Calculated properties

Compound, Symmetry, Case, Functional, Remark, Result, observed
Ag6InSn, P4/mmm, -, DFT (LDA), -, volume 17.4 Å³ per atom, -
Ga2AsSb, P3m1, -, MACE-MPA-0 (machine-learned potential), -, volume 26.8 Å³ per atom, -
trigonal Te, P3121, "+1.5% uniaxial strain along [11-20], other dimensions held", PBE+D3(BJ), without LO-TO splitting, top zone-centre optical mode 126 cm-1, unstrained Te (P3221): highest zone-centre phonon 142 cm⁻¹ (Raman)
Tl3AsSe3, R3m, +2% biaxial strain parallel to (10-10), PET-MAD-S 1.6 (machine-learned potential), -, volume 31.0 Å³ per atom, unstrained Tl3AsSe3 (R3m): volume 28.50 Å³/atom (diffraction)
In2GaAl3P6, Cm, -2% [010] uniaxial strain, GFN1-xTB (tight binding), -, volume 22.9 Å³ per atom, -
GaAl4P5, Imm2, +1% [010] uniaxial strain, GFN1-xTB (tight binding), -, "E_strain 0.664 meV per atom; uniaxial stress (+ tensile, − compressive) 0.978 GPa", -
ZnWO4, P2/c, "ε = +1.5% along [100], all other strain components zero", DFT-PBEsol, -, static relative permittivity 19.1, unstrained ZnWO4 (P2/c): static permittivity 15 (microwave permittivity)
Ir2N, P63/mmc, -, RPBE, doubtful: it includes the strain energy of another functional's geometry, formation energy 0.95 eV/atom, -